With r2SCAN+D4, we obtain for the Cs₂TeCl₄Br₂(100) surface [I4/mmm] (11.3 Å slab) an E_vac − E_CBM of 3.9 eV.
With optPBE-vdW, we obtain for the TaMn(110) surface [Pm3̄m] (10.7 Å slab) an electron work function of 4.8 eV.
Calculations on Hf_{Nb} (site 4 of 4) in Ta₃Nb₄N₇ [Amm2] (x_Hf = 25%) with mBEEF yield a near-Fermi-level density of states (DOS, window half-width ≈ 0.4 eV) of 0.237 states/eV per atom.
Calculations on Pt_{W}× (next to 4 Cu and 8 Pt) in W₂CoPt₄Cu [P4/mmm] (32-atom supercell, elemental reference states) with PBEsol yield a defect formation energy of -2.0 eV.
With r2SCAN+rVV10, we obtain for Y₃RhNi [P2₁/m] a formation enthalpy of -0.5 eV per atom.
With r²SCAN, we obtain for In₂Al₆AsPSb₆ [Cm] an atomic volume of 29 Å^3/atom.
With r²SCAN, we obtain for CdHgGeSe₄ [I4̄] an atomic volume of 27 Å^3/atom.
With r²SCAN, we obtain for V_{Pt}× (next to 2 Au and 10 Pt) in Pt₃Au [Pmmm] (32-atom supercell) a near-Fermi-level density of states (DOS, window half-width ≈ 0.4 eV) of 1.116 states/eV per atom.
Calculations on Nᵢ× in Ta₃Ni [Pm3̄n] (in the nickel-rich limit, using a cell of 32 atoms) with r²SCAN yield a defect formation energy of -0.6 eV.
Calculations on the Mo₆Ni₇(101̄1) surface [R3̄m] (8.0 Å slab) with LDA yield a near-Fermi-level density of states (DOS, window half-width ≈ 0.2 eV) of 1.273 states/eV per atom.
With PBEsol, we obtain for S substituting for Se (next to 4 Cr) in MgCr5Se8 [I-4m2] (1 in 16) a near-Fermi-level density of states (DOS, window half-width ≈ 0.4 eV) of 0.310 states/eV per atom, a spin polarization near the Fermi level of 97.89 %, a total spin magnetic moment of the cell of 32 μB and a largest atomic spin magnetic moment of 3.512 μB.
With rev-vdW-DF2, we obtain for Ir3NiB3 [R-3] (remark: doubtful: it includes the strain energy of another functional's geometry) a formation enthalpy of -0.2 eV per atom.
Calculations on Sn_{Sb} (next to 3 Hf and 2 Mo) in HfMoSb₄ [Cm] (1 out of 32) with PBEsol yield a substitutional energy of 0.4 eV.
Calculations on the PtCuAl(112̄0) surface [P3̄m1] (8.5 Å slab) with rev-vdW-DF2 yield a near-Fermi-level density of states (DOS, window half-width ≈ 0.2 eV) of 0.352 states/eV per atom.
With mBEEF, we obtain for Mo_{Hf} (site 3 of 5) in Hf₅ZrC₃N₃ [P3m1] (1 out of 15) (remark: doubtful: it includes the strain energy of another functional's geometry) a substitutional energy of 2.3 eV.
With r²SCAN, we obtain for Ta_{Sc} in Sc₂C [P3̄m1] (1 out of 18) a unit-cell edge length a of 3.309 Å, a unit cell dimension c of 5.595 Å, an average of the 3 shortest interatomic distances from the doping site of 2.097 Å and a ΔV/V (per-atom volumes) of -1.966 %.
Calculations on a neutral Se-on-Te antisite in Zn4S2SeTe [P-4m2] (32-atom cell) with LDA yield a computed largest gap near E_F of 0.752 eV and a computed highest occupied to lowest unoccupied eigenvalue gap of 0.752 eV.
With PBEsol, we obtain for the (10-10) surface of CrPdAs [P-62m] (22.4 Å film) a nearest-neighbor distance averaged over all atoms of 2.456 Å, an extent of the slab's atomic coordinates along the surface normal of 20.63 Å and a shortest nearest-neighbor distance of 2.378 Å.
With HSE06, we obtain for La₃SnSb₂ [Immm] a near-Fermi-level density of states (DOS, window half-width ≈ 0.4 eV) of 0.458 states/eV per atom.
With SevenNet-l3i5 (machine-learned potential), we obtain for the In₂GaP₂Sb(010) surface [Cm] (4.2 Å slab) a surface formation energy of 0.4 J/m^2.
With PBEsol, we obtain for Rh_{Ti} in Ti₃Ni₄ [R3̄] (1 out of 12) a substitutional energy of 0.4 eV.
With PBEsol, we obtain for Si_{Ga} in MnRuFeGa [R3m] (1 out of 8) a substitutional energy of -1.2 eV.
With PBEsol, we obtain for Ru₄Pd₄SbAs₃ [P4̄3m] a longitudinal sound velocity v_l (polycrystalline) of 5.246 km/s, a transverse acoustic velocity v_T in polycrystalline form of 2.529 km/s and an elastic Debye temperature θ_D of 334.4 K.
With r²SCAN, we obtain for the Hf₄Mn(110) surface [I4/m] (10.9 Å slab) a computed bandgap energy of 0.0 eV.
Calculations on HfTiS₂Se₂ [P3m1] with HSE06+D3(BJ) yield a computed largest gap near E_F of 0.749 eV and a computed highest occupied to lowest unoccupied eigenvalue gap of 0.749 eV.
With HSEsol+SOC, we obtain for the Sc₂IrO₆(001) surface [P4₂/mnm] (4.7 Å slab) an electron work function of 4.1 eV.
Calculations on In_{As}× (site 1 of 5) in In₂Ga₅P₂As₅ [Cm] (42-atom supercell) with r²SCAN yield a computed largest gap near E_F of 0.469 eV and a computed highest occupied to lowest unoccupied eigenvalue gap of 0.000 eV.
Calculations on the Pt₅PdZn₄(110) surface [P4/mmm] (7.9 Å slab) with HISS yield a near-Fermi-level density of states (DOS, window half-width ≈ 0.2 eV) of 0.225 states/eV per atom.
With rev-vdW-DF2, we obtain for W_{Ta} in BaTa₂O₆ [C2/m] (1 out of 12) (remark: doubtful: it includes the strain energy of another functional's geometry) a substitutional energy of 3.8 eV.
With HSE06, we obtain for the Zr₂Ni₂GeSb(110) surface [I4̄2d] (4.2 Å slab) (remark: doubtful: it includes the strain energy of another functional's geometry) a surface formation energy of 1.8 J/m^2.
Calculations on the Rh₂InP(100) surface [Pmmn] (7.1 Å slab) with PBEsol yield a near-Fermi-level density of states (DOS, window half-width ≈ 0.2 eV) of 0.397 states/eV per atom.
In experiments on CaPtGe (Pnma), the volume is 19.59 Å³/atom (diffraction). With BEEF-vdW, we obtain for CaPtGe [P2₁3] an atomic volume of 23 Å^3/atom.